Simulation summary

| Crystal | Space group | System | Functional | Remark | Result | measured |
|---|---|---|---|---|---|---|
| Sr3HfSnO7 | I4mm, #107 | - | MS-PBEl | doubtful: it includes the strain energy of another functional's geometry | heat of formation -2.76 eV per atom | - |
| VMnIrRh | Pmmm | +4.5% biaxial strain in the (001) plane | PBEsol | doubtful | density of states within about 0.2 eV of the Fermi energy 0.949 states/eV per atom; mean Fermi velocity ⟨v_F⟩ 3.790 10⁵ m/s; spin polarization near the Fermi level -22.76 %; largest local magnetic moment (spin contribution) 2.273 Bohr magnetons; MCA energy (positive for easy-axis anisotropy) -0.408 meV per atom; K_MCA (> 0 for an easy axis) -4.852 MJ/m³ | - |
| Au2CuSn4 | C2/m, #12 | at 1 GPa | PBEsol | - | V/N 21.3 Å³/atom | - |
| Li2AgF3 | P-3m1 | - | AM05 | - | V/N 10.3 Å³/atom | - |
| In6AsN5 | P31m, #157 | - | LDA | - | V/N 16.9 Å³/atom | - |
| In6BP2Sb5 | R3m, #160 | - | r²SCAN | - | V/N 30.6 Å³/atom | - |
| C7H7NO2S4 | P21/c | at 1 GPa | HSE06+D3 | - | longest S–neighbour distance in the first coordination sphere 1.747 Å; volume strain ε_V -5.807 % | - |
| Na3NbSe2Te2 | Fmm2, #42 | - | PBEsol+D3(BJ) | - | heat of formation -0.72 eV per atom | - |
| Rb2SrCaAsP | Pm, #6 | - | PBEsol+D3 | - | calculated E_gap 1.07 eV | - |
| Fe6PtPdNi2 | P4mm, #99 | -1.5% biaxial strain in the (001) plane | r²SCAN | - | magnetization M 1.94 μ_B/atom | - |
| Mo2Fe3Ni4 | C2/m | - | PBEsol | - | mean distance between the molybdenum site and the 12 closest atoms 2.533 Å | - |
| Al7As4Sb3 | R3 | +2.4% uniaxial strain along [0001] | LAK | - | hole effective mass (harmonic mean over directions) 0.264 m₀ | - |
| MgLa2SiO6 | R-3, #148 | -3.6% biaxial strain in the (0001) plane | r²SCAN | - | electron effective mass m* 0.57 m₀ | - |
| EuAg2Si2 | I4/mmm, #139 | +0.8% biaxial strain in the (110) plane | PBEsol | - | a 4.211 Å; unit cell dimension c 10.59 Å; density ρ 7.497 g cm⁻³; avg. NN distance r_NN 2.593 Å; d_min(Eu–first shell) 3.174 Å; longest Eu–neighbour distance in the first coordination sphere 3.383 Å | unstrained EuAg2Si2 (I4/mmm): a = 4.309, c = 10.49 Å (diffraction) |
| MgPtNiIn | F-43m | - | PBEsol | - | density of states within about 0.2 eV of the Fermi energy 0.510 states/eV per atom; mean Fermi velocity ⟨v_F⟩ 6.689 10⁵ m/s | - |
| CaPb2Ti3O9 | Cmmm, #65 | at 4.5 GPa | r²SCAN | - | V/N 11.7 Å³/atom | - |
| NiIr7 | I4/mmm, #139 | - | PBEsol | - | density of states within about 0.2 eV of the Fermi energy 1.147 states/eV per atom; G_H 205.5 GPa; E_VRH 518.9 GPa; C11 579.3 GPa; C12 263.9 GPa; C13 254.0 GPa | - |
| YBiO4 | I41/amd, #141 | -0.8% biaxial strain in the (001) plane | HSE06 | - | calculated minimum direct band gap 2.476 eV | - |
| MgB4 (magnesium tetraboride) | Pnma, #62 | +2.4% biaxial strain in the (100) plane | HSE06 | - | calculated E_gap 0.67 eV | - |
| C13H6Te12 | P-1, #2 | - | HSE06+D3(BJ) | doubtful: it includes the strain energy of another functional's geometry | heat of formation 0.62 eV per atom | - |
| Ba2CaNbS6 | C2/m | at 4 GPa | r²SCAN | - | a 12.18 Å; b-axis length 6.558 Å; unit cell dimension c 7.469 Å; density ρ 4.119 g cm⁻³; avg. NN distance r_NN 2.570 Å; d_min(S–first shell) 2.408 Å | - |
| MoIrCo5Al | Amm2 | -1.5% biaxial strain in the (100) plane | PBEsol | doubtful: the average over energy may be far from the value at the Fermi level itself, and can even change the other way | density of states within about 0.2 eV of the Fermi energy 1.196 states/eV per atom | - |
| PdTe (palladium monotelluride) | Fm-3m, #225 | +1.5% biaxial strain in the (001) plane, other dimensions held | r²SCAN | - | density of states within about 0.2 eV of the Fermi energy 0.596 states/eV per atom; mean Fermi velocity ⟨v_F⟩ 9.752 10⁵ m/s; ΔE vs. the undeformed cell 7.358 meV per atom; half-trace of the in-plane stress tensor (compression negative) 3.475 GPa | - |
| Al5NAs2Sb2 | Cm, #8 | at 2 GPa | PBEsol | - | reflectance at 589 nm 32.68 %; refractive index at 589 nm 3.627; extinction coefficient at 589 nm 0.377; refractive index at 193 nm 1.200; extinction coefficient at 193 nm 2.478 | - |
| CuZnHgBSe4 | I-4, #82 | -0.5% uniaxial strain along [100] | r²SCAN | - | electron effective mass m* 0.09 m₀ | - |
| BaPbCl | R-3m, #166 | - | vdW-DF3-opt1 | - | lowest zone-center optical phonon frequency (negative if imaginary) 56.90 cm⁻¹ | - |
| Sr2Cr2O5 | Pmmm, #47 | no spin | LDA | - | energy relative to the FM-initialized state 53.30 meV per Cr atom | - |
| TiNi4Au | F-43m, #216 | - | LDA | - | density of states within about 0.2 eV of the Fermi energy 0.661 states/eV per atom | - |
| Ti4Mo3 | C2/m, #12 | -3% biaxial strain in the (100) plane | SevenNet-l3i5 (machine-learned potential) | - | ΔE vs. the undeformed cell 14.15 meV per atom; half-trace of the in-plane stress tensor (compression negative) -5.129 GPa | - |
| Mg3Hg2ZnTe6 | Cm, #8 | on the lattice of Cd3Hg2ZnTe6 | PBEsol | - | hole effective mass (harmonic mean over directions) 0.231 m₀ | - |
| CdHg3Zn3Se7 | R3m | - | r²SCAN | - | heat of formation -0.54 eV per atom | - |
| W2Mo2SSe7 | P3m1 | +1% biaxial strain in the (0001) plane | GFN1-xTB (tight binding) | doubtful: it relaxed to a cell whose proportions differ from the given one's by over 8% | hole effective mass (harmonic mean over directions) 0.834 m₀; ΔE vs. the undeformed cell 2.096 meV per atom; half-trace of the in-plane stress tensor (compression negative) 1.733 GPa | - |